Computed values

Compound; Space group; System; Theory; Remark; Result; measured
SrZrPdTe3; #11; (010) surface plane, film thickness 6.2 Å; LDA; -; work function 4.46 eV; -
Ta2NbCN2; #8; W_Ta center (site 2 of 4), 1 in every 12 substituted; r²SCAN+SOC; -; ΔE_sub 0.60 eV; -
beta-CuI; #164; 2D sheet, N = 2 layers; r²SCAN+D3(BJ); -; cleavage energy 0.30 J/m2; -
ZrTa2C3; #71; V_Zr⁰ center, pure-element reservoirs, 30-atom supercell; r2SCAN; -; ΔE_f 5.31 eV; -
Sr2Si; #62; (110) surface plane, film thickness 4.3 Å; PBEsol+D3(BJ); -; E_vac − E_CBM 0.81 eV; -
MoAl5; #15; -; r2SCAN; -; "a 8.493 Å; lattice parameter b 4.901 Å; lattice parameter c 9.185 Å"; -
CoPd2Ni; #160; (11-20) surface plane, film thickness 5.3 Å; LDA; -; total magnetic moment per atom 0.83 Bohr magnetons per atom; -
CaLa2Zn; #123; N_i⁰ center, 32 atoms per supercell; HSE06; -; near-Fermi-level density of states (DOS, window half-width ≈ 0.4 eV) 0.728 states/eV per atom; -
FeAl6; #63; Zr_Al center (site 2 of 3), 1 in every 24 substituted; r2SCAN; -; near-Fermi-level density of states (DOS, window half-width ≈ 0.4 eV) 0.339 states/eV per atom; -
Sr5Au2O8; #139; -; HSE06; -; volume 15.1 Å3/atom; Sr5Au2O8 (F222): volume 14.97 Å³/atom (diffraction)
InGaAl2P4; #25; Ru_Ga center, 1 in every 4 substituted; PBEsol; doubtful: the moment doesn't fit the electron count, so bands are partly filled on this k-mesh; "total spin magnetic moment of the cell 0.778 Bohr magnetons; maximum atom-resolved spin moment 0.270 Bohr magnetons"; -
ZrTiN; #12; (010) surface plane, film thickness 7.9 Å; HSEsol; -; work function 3.08 eV; -
Na3InCl6; #148; Br_Cl center, 1 in every 18 substituted; PBEsol; -; ΔE_sub 0.34 eV; -
Sc2CoGa; #225; V_Co⁰ center, pure-element reservoirs, 32-atom supercell; r²SCAN+rVV10; not the ground state; ΔE_f 0.98 eV; -
YZrCo2; #123; (110) surface plane, film thickness 9.0 Å; PBEsol; -; "average nearest-neighbor distance ⟨d_NN⟩ 2.587 Å; height difference between the highest and lowest nuclei in the film 7.250 Å; minimum nearest-neighbour distance 2.473 Å"; -
Ga2BAs3; #119; (100) surface plane, film thickness 7.5 Å; PBEsol; doubtful; work function 4.69 eV; -
La2RuPd; #225; (110) surface plane, film thickness 7.5 Å; mBEEF; doubtful: it includes the strain energy of another functional's geometry; E_surf 0.88 J/m2; -
CoPt; #129; (001) surface plane, film thickness 14.4 Å; PBEsol; -; work function 5.60 eV; -
CaYRh4Sn2; #187; (11-20) surface plane, film thickness 8.9 Å; HSE06; -; work function 3.86 eV; -
ZrCuGa; Pnma; Mn substituting for Cu, 1 in 8; r2SCAN; -; "near-Fermi-level density of states (DOS, window half-width ≈ 0.4 eV) 0.585 states/eV per atom; electron spin polarization in an energy window around E_F 8.67 %; maximum atom-resolved spin moment 3.473 Bohr magnetons"; -
MgScGa; #157; V_Ga⁰ center (next to 6 Mg and 3 Sc), pure-element reservoirs, 27-atom supercell; SCAN; doubtful: it includes the strain energy of another functional's geometry; ΔE_f 1.99 eV; -
Nb7Mo5; #65; N_i⁰ center, Mo-rich case, periodic cell with 24 atoms; HSE06; doubtful: it includes the strain energy of another functional's geometry; ΔE_f -2.14 eV; -
MgZn6Se5Te2; #160; V_Zn⁰ center (site 2 of 6), 42 atoms per supercell; PBEsol; doubtful; "total spin magnetic moment of the cell 0.220 Bohr magnetons; maximum atom-resolved spin moment 0.032 Bohr magnetons"; -
In3Ga2P4Sb; #1; Ga_Sb⁰ center, pure-element reservoirs, 40-atom supercell; PBEsol; -; ΔE_f 1.35 eV; -
RbKZnGe; Amm2; -; r2SCAN; -; "a 6.235 Å; lattice parameter b 10.70 Å; lattice parameter c 7.892 Å"; -
Ga8Se3S5; #8; -; PET-MAD-S 1.6+D3(BJ) (machine-learned potential); -; incompressibility 35 GPa; -
Mg5InY8Ga2; I4mm; far pair; r2SCAN; -; minimum distance between the two indium atoms 6.470 Å; -
Au3Sb2; #72; (010) surface plane, film thickness 11.3 Å; LDA; doubtful: it includes the strain energy of another functional's geometry; E_surf 0.75 J/m2; -
Cd3S2Se; Fdd2; -; PBEsol; -; "theoretical largest eigenvalue gap in the neighborhood of the Fermi level 0.805 eV; theoretical HOMO-LUMO gap 0.805 eV"; -
Sc2Ru6B; #225; -; LAK; doubtful: it includes the strain energy of another functional's geometry; heat of formation -0.28 eV atom⁻¹; -
HfCoPt2; I4/mmm; (100) surface, 5.8 Å film; HSE06; doubtful: it includes the strain energy of another functional's geometry; E_surf 2.40 J/m2; -
RuCoNi2Si8; #139; -; mBEEF; -; near-Fermi-level density of states (DOS, window half-width ≈ 0.4 eV) 0.276 states/eV per atom; -